Computed values

When CdMgZn2Se4 [P-42m] (+1.6% biaxial strain in the (110) plane) is calculated with DFT (PBE), the lowest zone-center optical phonon frequency (negative if imaginary) is 57.17 cm-1. When δ′-NbN [P63/mmc] (-0.8% biaxial strain in the (0001) plane) is calculated with DFT (PBE), the lowest zone-center optical phonon frequency (negative if imaginary) is 175.7 cm-1. We ran DFT (PBE) on β-cristobalite SiO2 [I-42d] and found that its lowest zone-center optical phonon frequency (negative if imaginary) is 123.3 cm-1, its mean high-frequency relative permittivity is 2.199, its direction-averaged n(0) is 1.483 and its signed birefringence (nε − nω) is 0.000. Experiment gives SiO2 (amorphous) an electronic permittivity of 2.25 and a refractive index of 1.458 (fibre core). Experiment gives SiO2 (quartz, P3121) a size of the birefringence of 0.009 (approximate value). We ran DFT (PBEsol) on ilmenite NaSbO3 [R-3, #148] (biaxially strained by -0.5% in the (0001) plane) and found that its lowest zone-center optical phonon frequency (negative if imaginary) is 151.4 cm-1, its mean high-frequency relative permittivity is 3.288, its direction-averaged n(0) is 1.813 and its signed birefringence (nε − nω) is -0.221. In the lab, unstrained NaSbO3 (R-3) shows a refractive index of 1.75 (powder, commercial grade, about 95% pure) and a size of the birefringence of 0.21 (at 589 nm, optically negative, rotary compensator). We ran MACE-MPA-0 (machine-learned potential) on Na3LiAl4O8 [C2] and found that its lowest zone-center optical phonon frequency (negative if imaginary) is 72.30 cm-1. When MgCaCl2Br2 [Cm] is calculated with PET-OMat-S+D3(BJ) (machine-learned potential), the lowest zone-center optical phonon frequency (negative if imaginary) is 70.33 cm-1. We ran DFT-LDA on ordered Si0.125Ge0.875 [Pmm2, #25] and found that its lowest zone-center optical phonon frequency (negative if imaginary) is 76.96 cm-1. When W4Ag [I4/m] is calculated with EAM (force field), the lowest zone-center optical phonon frequency (negative if imaginary) is 121.8 cm-1. We ran PET-MAD-S 1.6 (machine-learned potential) on ZrMoN2 [P-6m2, #187] and found that its lowest zone-center optical phonon frequency (negative if imaginary) is 147.6 cm-1. We ran DFT (PBEsol) on Mg2ScTaO6 [P4/mmm, #123] and found that its lowest zone-center optical phonon frequency (negative if imaginary) is -258.4 cm-1. We ran PET-MAD-S 1.6 (machine-learned potential) on Au2CuSn [P4mm, #99] and found that its lowest zone-center optical phonon frequency (negative if imaginary) is 41.42 cm-1. We ran DFT (PBEsol) on ordered Ga0.75Al0.25P [Pmm2, #25] (shear strain of +3.38% between the [100] and [010] directions) and found that its lowest zone-center optical phonon frequency (negative if imaginary) is 89.38 cm-1, its mean high-frequency relative permittivity is 10.06 and its direction-averaged n(0) is 3.172. When BaSrSnTiO6 [Pmm2, #25] is calculated with DFT-LDA, the lowest zone-center optical phonon frequency (negative if imaginary) is 72.27 cm-1, the mean high-frequency relative permittivity is 4.971 and the direction-averaged n(0) is 2.230. When Hf2Pd [I4/mmm] is calculated with PET-OMat-S (machine-learned potential), the lowest zone-center optical phonon frequency (negative if imaginary) is 101.9 cm-1. We ran r2SCAN meta-GGA on LaHg2 [P6/mmm] and found that its lowest zone-center optical phonon frequency (negative if imaginary) is 43.35 cm-1. When InGa2PAs2 [P3m1] (+2% uniaxial strain along [11-20]) is calculated with PET-OMat-S (machine-learned potential), the lowest zone-center optical phonon frequency (negative if imaginary) is 44.04 cm-1. We ran DFT (PBEsol) on ordered Cd0.25Mg0.75F2 [C2/m, #12] and found that its lowest zone-center optical phonon frequency (negative if imaginary) is 72.65 cm-1, its mean high-frequency relative permittivity is 2.163 and its direction-averaged n(0) is 1.471. We ran r2SCAN meta-GGA on Nb2CP [P63/mmc] and found that its lowest zone-center optical phonon frequency (negative if imaginary) is 121.8 cm-1. When HgIn2Se4 [I-4, #82] (+1.5% biaxial strain parallel to (001), zero out-of-plane strain) is calculated with PET-MAD-S 1.6 (machine-learned potential), the lowest zone-center optical phonon frequency (negative if imaginary) is 41.01 cm-1. We ran PET-MAD-S 1.6 (machine-learned potential) on ordered InP0.2As0.8 [R3m, #160] and found that its lowest zone-center optical phonon frequency (negative if imaginary) is 30.97 cm-1. We ran PET-OMat-S (machine-learned potential) on hcp Ru [P63/mmc] (-2.4% biaxial strain in the (10-10) plane) and found that its lowest zone-center optical phonon frequency (negative if imaginary) is 205.8 cm-1. When GaAl2F9 [P4/mmm, #123] is calculated with SevenNet-l3i5 (machine-learned potential), the lowest zone-center optical phonon frequency (negative if imaginary) is 84.46 cm-1. We ran r2SCAN meta-GGA on sphalerite-type CdTe (biaxially strained by +1% in the (111) plane) and found that its lowest zone-center optical phonon frequency (negative if imaginary) is 133.6 cm-1. We ran DFT (PBEsol) on β-tin Si [I41/amd, #141] (+4.5% uniaxial deformation along [110]) and found that its lowest zone-center optical phonon frequency (negative if imaginary) is 110.4 cm-1. We ran DFT (PBEsol) on In2GaPSb2 [I-4m2, #119] (-1% uniaxial deformation along [001]) and found that its lowest zone-center optical phonon frequency (negative if imaginary) is 42.63 cm-1. When ordered Ge0.5Si0.5O2 [Cmmm, #65] is calculated with SevenNet-l3i5 (machine-learned potential), the lowest zone-center optical phonon frequency (negative if imaginary) is 189.8 cm-1. When BaCaZr2O6 [Amm2] is calculated with MACE-MPA-0 (machine-learned potential), the lowest zone-center optical phonon frequency (negative if imaginary) is -93.04 cm-1. We ran PET-OMAD-S (machine-learned potential) on osbornite (TiN) (biaxially strained by +0.75% in the (001) plane) and found that its lowest zone-center optical phonon frequency (negative if imaginary) is 512.2 cm-1. When MgCdTe2 [P-4m2] (-2.4% uniaxial strain along [001]) is calculated with DFT (PBE), the lowest zone-center optical phonon frequency (negative if imaginary) is 43.30 cm-1. We ran MACE-MPA-0 (machine-learned potential) on GaAlBN3 [P3m1] and found that its lowest zone-center optical phonon frequency (negative if imaginary) is 90.54 cm-1. We ran DFT-LDA on Janus SnSSe [P3m1] and found that its lowest zone-center optical phonon frequency (negative if imaginary) is 149.7 cm-1. We ran PET-MAD-S 1.6 (machine-learned potential) on Al2NP [P3m1, #156] and found that its lowest zone-center optical phonon frequency (negative if imaginary) is 170.3 cm-1.